Computed values

GFN1-xTB (tight binding) run on ordered W0.75Mo0.25Se2 (Pmm2), uniaxial strain ε = -1.5% along [010] finished: calculated min. direct gap = 1.379 eV
PW91 run on ordered Nb0.5Ta0.5 (P4/mmm) finished: near-Fermi-level density of states (DOS, window half-width ≈ 0.2 eV) = 1.230 states/eV per atom
GGA-PBEsol run on CuZnO2 (C2/m) finished: near-Fermi-level density of states (DOS, window half-width ≈ 0.2 eV) = 0.559 states/eV per atom
RPBE run on Mn2STe (Cm) (remark: doubtful) finished: near-Fermi-level density of states (DOS, window half-width ≈ 0.2 eV) = 0.246 states/eV per atom, degree of spin polarisation around E_F = -31.41 %
PET-MAD-S 1.6 (machine-learned potential) run on AuAsF4 (Cmmm) finished: formation energy from the elements = -1.37 eV/atom
GGA-PBE run on cubic RbPbBr3 (Pm-3m) finished: conduction-band effective mass = 0.22 m₀
WC run on ThLa (Pm-3m) finished: near-Fermi-level density of states (DOS, window half-width ≈ 0.2 eV) = 2.249 states/eV per atom, mean Fermi velocity ⟨v_F⟩ = 3.313 10⁵ m/s
r2SCAN meta-GGA run on CsYCr2O6 (P4/mmm) finished: electronic density of states at the Fermi level N(E_F) = 0.181 states/eV per atom, degree of spin polarisation around E_F = 100 %, largest single-site spin moment (m_max) = 1.769 μB
GGA-PBE run on ordered Sc0.8Ga0.2N (I4/mmm), lattice parameters set to Sc4InN5 values finished: mean nearest-neighbor separation = 2.245 Å, avg. NN distance at the Ga site (6 neighbors) = 2.262 Å
GGA-PBE run on Co6BGe4 (P63/mmc) finished: largest single-site spin moment (m_max) = 0.000 μB
HSE06 hybrid DFT run on HfSnTi2O8 (P2) finished: calculated min. direct gap = 4.748 eV
MACE-MPA-0+D3(BJ) (machine-learned potential) run on lithium bismuthate (R-3c) finished: arithmetic mean of the Voigt and Reuss shear moduli = 50.15 GPa, isotropic Young's modulus in the Voigt–Reuss–Hill (VRH) scheme = 131.2 GPa, elastic tensor component C11 = 191.7 GPa, elastic tensor component C12 = 87.20 GPa, elastic tensor component C13 = 77.90 GPa, elastic tensor component C33 = 158.7 GPa
PBE+U run on LuSmIn2 (Fm-3m) (remark: not the ground state) finished: near-Fermi-level density of states (DOS, window half-width ≈ 0.2 eV) = 2.334 states/eV per atom, mean Fermi velocity ⟨v_F⟩ = 1.626 10⁵ m/s, degree of spin polarisation around E_F = 74.16 %, largest single-site spin moment (m_max) = 5.499 μB
WC run on VCoSi (F-43m), (001) plane strained biaxially by -3% finished: conduction-band effective mass = 0.21 m₀
PET-OMat-S (machine-learned potential) run on RuNiSi2 (P4/mmm) (remark: without LO-TO splitting) finished: highest Γ-point phonon frequency = 434 cm^-1
r2SCAN meta-GGA run on Sn6SSe3Te2 (C2/m), (001) plane strained biaxially by +1.2% finished: longest Te bond length in the first coordination shell = 3.233 Å, ε_zz (z normal to the (001) plane) = -0.992 %
MACE-MPA-0 (machine-learned potential) run on In2CuSn3 (P63/mmc) finished: formation energy from the elements = 0.05 eV/atom
GGA-PBE run on zinc metagermanate (C2/c), uniaxial strain ∥ [001]: +3.6%, transverse dimensions constant (remark: doubtful) finished: m_h* (harmonic average over directions) = 4.942 m₀
r²SCAN+D3(BJ) run on InBN2 (R3) (remark: doubtful: the gap is so narrow that the bands may be crossed or inverted) finished: calculated bandgap = 0.13 eV
r²SCAN+D3(BJ) run on Na2Nb2O3Te3 (R3m) (remark: doubtful) finished: near-Fermi-level density of states (DOS, window half-width ≈ 0.2 eV) = 0.357 states/eV per atom
mBJ run on Zn2PbGeO6 (R3) (remark: doubtful) finished: m_h* (harmonic average over directions) = 2.510 m₀
GGA-PBE run on W2MoO9 (Cmmm) (remark: doubtful: it includes the strain energy of another functional's geometry) finished: formation energy from the elements = -2.02 eV/atom
GGA-PBEsol run on NaSbSeTe, atomically thin sheet (remark: doubtful) finished: conduction-band effective mass = 0.10 m₀
DFT-LDA run on Th2Ag (I4/mcm) finished: near-Fermi-level density of states (DOS, window half-width ≈ 0.2 eV) = 1.319 states/eV per atom
HSEsol run on HfSi2O6 (C222), lattice parameters set to TiSi2O6 values finished: calculated bandgap = 6.64 eV
GGA-PBE run on ordered AlSe0.5S0.5 (Pmn21), uniaxial strain ∥ [001]: +1%, transverse dimensions constant finished: lowest zone-centre optic mode frequency (negative when imaginary) = 63.30 cm^-1, average ε_∞ = 6.206
GGA-PBEsol run on Sr2TiNbO6 (P4/mmm), +3% biaxial strain in the (001) plane (remark: without LO-TO splitting) finished: highest Γ-point phonon frequency = 655 cm^-1
r2SCAN meta-GGA run on CsCl-type ruthenium aluminide finished: volume = 13.3 Å3/atom [measured: volume 13.39 Å³/atom (diffraction)]
GGA-PBEsol run on CoNi3Ge2Si2 (Pm), shear strain of +2.25% between the [001] and [010] directions finished: near-Fermi-level density of states (DOS, window half-width ≈ 0.2 eV) = 0.286 states/eV per atom, strain energy E_s = 2.116 meV/atom, shear stress component = 2.437 GPa
GGA-PBE run on NaZnHCl2 (Pmmm), at 5 GPa finished: calculated bandgap = 2.24 eV
GGA-PBEsol run on NiPtF6 (R-3) finished: calculated bandgap = 0.96 eV
PET-OMat-S+D3(BJ) (machine-learned potential) run on rock-salt CaSe (Fm-3m), +1.5% uniaxial strain along [110] finished: strain energy E_s = 1.339 meV/atom, σ_uniaxial (tensile > 0) = 1.132 GPa